Calculated properties

CdIn2Cl6 [P312] by r2SCAN+rVV10 -> volume 29 Å³/atom
HfSb₂O₆ [P3] by r2SCAN+rVV10 -> volume 13 Å³/atom
LiV₂TcO₉ [P4/n] by r²SCAN -> volume 14 Å³/atom
CsRbPtC₂ [P3̄m1] by r2SCAN+rVV10 -> volume 27 Å³/atom
Sr₂Mg₁₄Cd₃ [R3̄m] by r²SCAN -> volume 25 Å³/atom
Fe₃Ru₄Ge [Im3̄m] by r²SCAN -> volume 13 Å³/atom
Ca(ClO₂)₂ [Ccce] by r2SCAN+rVV10 -> volume 14 Å³/atom [experimental value: volume = 14.84 Å³/atom (293 K, diffraction)]
LaBiOS2 [P4/nmm] by r2SCAN+rVV10 -> volume 23 Å³/atom
LiCaIrH₆ [R3m] by r²SCAN -> volume 12 Å³/atom
HfBe₂ [P6/mmm] by r²SCAN -> volume 13 Å³/atom
Th₃IrAl₃Si₂ [P6̄2m] by r²SCAN -> volume 21 Å³/atom
Na2AgAs [Cmcm] by r2SCAN+rVV10 -> volume 22 Å³/atom [experimental value: Na2AgAs (C2221): volume = 22.60 Å³/atom (diffraction)]